Calculated properties

crystal, symmetry, system, functional, remark, highest zone-center phonon frequency [cm⁻¹], expt.
Mg₅VO₆, "C2/m, no. 12", -, r²SCAN, without LO-TO splitting, 585, -
Ti₃NbAl₄, "Pm, no. 6", -, r²SCAN, without LO-TO splitting, 370, -
ScTaO₄ (scandium orthotantalate), "C2/m, no. 12", -, r²SCAN, without LO-TO splitting, 875, -
SrZn₂F₆, "P-31m, no. 162", [1-100] axis strained uniaxially by -1%, GGA-PBEsol, without LO-TO splitting, 440, -
HfNi2As2, P-3m1, -, GGA-PBEsol, without LO-TO splitting, 294, -
NbRuNiAl, "I-4m2, no. 119", -, HSE, without LO-TO splitting, 342, -
wurtzite gallium monoarsenide, -, -1.5% isotropic strain within the (11-20) plane, PET-OMAD-S+D3(BJ) (machine-learned potential), without LO-TO splitting, 273, "GaAs (P63mc): highest zone-centre phonon 267 cm⁻¹ (nanostructure, Raman scattering at room temperature)"
Sc2S2Te, Immm, -, DFT-LDA, without LO-TO splitting, 344, -
TaNb5As2P4, Imm2, -1% biaxial strain in the (001) plane, PET-OMAD-S (machine-learned potential), without LO-TO splitting, 383, -
Sn₂GeSiO₈, "C2/m, no. 12", -, PET-OMAD-S (machine-learned potential), without LO-TO splitting, 794, -
CsKTiF₆, "P312, no. 149", keeping the CsKZrF₆ lattice, r²SCAN, without LO-TO splitting, 581, -
NiZrF₆, "Fm-3m, no. 225", +0.75% isotropic strain within the (001) plane, HSE, without LO-TO splitting, 657, -
VGeO4, I-4, "-3% uniaxial strain along [001], other dimensions held", HISS, without LO-TO splitting, 1018, -
Mg₂Zn₄Se₅Te, "P3m1, no. 156", -, GGA-PBEsol, without LO-TO splitting, 316, -
Ba₂CaTe₃, "P-3m1, no. 164", -, GGA-PBEsol, without LO-TO splitting, 186, -
RbK₂TeH, "P4/mmm, no. 123", -, GGA-PBEsol, without LO-TO splitting, 738, -